DFT results

| Crystal | Symmetry | System | Theory | Remark | Calculated bandgap [eV] | experiment |
|---|---|---|---|---|---|---|
| Ag5PS4 | Cmc21 | - | SCAN | - | 1.10 | - |
| orthorhombic BaFe$_{2}$S$_{3}$ | Cmcm | (110)-oriented surface, 19.8 Å film | DFT-LDA | doubtful | 0.00 | bulk BaFe2S3 (Cmcm): band gap = 0.16 eV (Arrhenius fit of resistivity) |
| monoclinic Ga$_{2}$AlBP$_{4}$ | Cm | - | HSE | - | 1.62 | - |
| cubic Cs$_{2}$NaScF$_{6}$ | Fm-3m | (110)-oriented surface, 6.1 Å film | DFT-LDA | - | 5.97 | - |